First-principles data

In experiments on Na2NiCrF7 (Imma), the volume is 12.37 Å³/atom (diffraction). r2SCAN+U predicts that weberite-type Na<sub>2</sub>NiCrF<sub>7</sub> has a volume of 12 Å³ per atom.
DFT-r2SCAN predicts that Ba1 O4 Ru1 (space group P2<sub>1</sub>/c) has a formation energy of -1.8 eV atom⁻¹.